Simulation summary

Experiment gives YSi (Cmcm) a formation enthalpy of -135 kJ/mol, or -0.698 eV/atom (298 K). PBEsol predicts that CrB-type YSi (space group #63) has a ΔEf of -0.93 eV atom⁻¹.
In experiments on unstrained Sn2SiS4 (monoclinic, P21/c), the band gap is 2.0 eV. r2SCAN predicts that Sn2SiS4 (space group #14) (+4.5% strain applied along the [010] axis) has a calculated minimum direct energy gap of 2.213 eV.
PBEsol gives Ta2WC3 (space group #12) (at 10 gigapascals) an average volume per atom of 10.4 Å³ per atom.
PBEsol predicts that TiSi2C3 (space group #156) (ε_biax = -2.25% in the (0001) plane) has an average electron effective mass of 0.64 m₀.
Experimentally, AgCl (Fm-3m) has a smallest direct gap of 5.15 eV (single crystal, direct transition at zone centre). PBEsol predicts that rocksalt AgCl has a calculated minimum direct energy gap of 3.228 eV.
SevenNet-0 (machine-learned potential) predicts that Ba2MnReSb4 (space group #119) (uniaxial ε_[110] = +1.5%, ε⊥ = 0) has a strain energy Es of 1.591 meV per atom and an axial stress under uniaxial loading (tensile positive) of 1.123 GPa.
PBE predicts that rock-salt CrN (space group Fm-3m) (remark: not the ground state) has a magnetization M of 1.19 μB/atom.
PBE predicts that Pb5Si3C4 (space group #6) has a ΔEf of 0.81 eV atom⁻¹.
LDA gives CoAuAl3 (space group #156) an electronic DOS in a window of about ±0.2 eV centered on the Fermi energy of 0.228 states/eV per atom.
PBE predicts that Ta4WZrC6 (space group P3m1) has an average volume per atom of 11.3 Å³ per atom.
In the lab, Ru2MnSn (Fm-3m) shows a = 6.217 Å (powder). PBEsol predicts that Ru2MnSn (space group #225) (remark: not the ground state) has a crystallographic density Dx of 10.73 g cm⁻³, an average nearest-neighbour interatomic distance of 2.663 Å, a lattice parameter a of 6.151 Å and an average nearest-neighbor distance at the 8-coordinate Mn site of 2.663 Å.
WC predicts that rutile NiF2 (space group #136) (remark: not the ground state) has a magnetization M of 0.67 μB/atom.